Computed values

At the HSE06 hybrid DFT level, orthorhombic Br3Cl3OsTl2 in Fmm2 shows a max. atomic spin moment m_s of 1.573 μ_B.
At the DFT (PBEsol) level, BaMnSb2 in I4/mmm (-1.5% uniaxial strain along [110]) shows a max. atomic spin moment m_s of 3.599 μ_B, an elastic strain energy of 1.484 meV per atom and an applied uniaxial stress (σ > 0 for tension) of -1.067 GPa. As measured, BaMnSb2 (I4/mmm) has an ordered moment of 3.95 μB (for Mn, at 4 K, by neutron diffraction, on a single crystal).
At the r2SCAN meta-GGA level, tetragonal Ba2F2Mn2OSe2 in I4/mmm (↑↓↑↓ spin stacking of (101) planes) shows a max. atomic spin moment m_s of 4.366 μ_B.
At the PBE+U level, monoclinic BrClCoH4O2 in Cm shows a max. atomic spin moment m_s of 2.727 μ_B.
At the HSE06 hybrid DFT level, cubic Cs3FeF6 (cesium iron fluoride) in Fm-3m shows a max. atomic spin moment m_s of 4.152 μ_B.
According to r2SCAN meta-GGA, SrLaFe2O5 in Pmc21 has a max. atomic spin moment m_s of 3.970 μ_B.
According to DFT (PBE), triclinic Fe2OsP10Si2 in P-1 has a max. atomic spin moment m_s of 0.000 μ_B.
At the DFT (PBE) level, trigonal MnNiO2 (manganese nickel oxide) in P3m1 shows a max. atomic spin moment m_s of 4.317 μ_B.
At the PBE+U level, O'3-NaNiO2 shows a max. atomic spin moment m_s of 1.056 μ_B. Measurements on it find an ordered moment of 1 μB (monoclinic Jahn-Teller distorted layered structure, powder, for Ni, neutron diffraction).
According to DFT (PBE), orthorhombic Sc3CoB4 (scandium cobalt boride) in Immm has a max. atomic spin moment m_s of 0.000 μ_B.
At the DFT (PBEsol) level, cubic Ba2LiOsO6 (barium lithium osmium oxide) in Fm-3m ((111)-plane biaxial strain: -0.75%) (remark: doubtful: the smearing may have much effect on the result) shows a max. atomic spin moment m_s of 0.000 μ_B.
According to LDA+U, CaCr2O4 in Fd-3m (spins ferromagnetic) has a max. atomic spin moment m_s of 2.915 μ_B. In experiments on CaCr2O4 (Pnma), the ordered moment is 2.88 μB (for Cr, 1.5 K, neutron powder diffraction).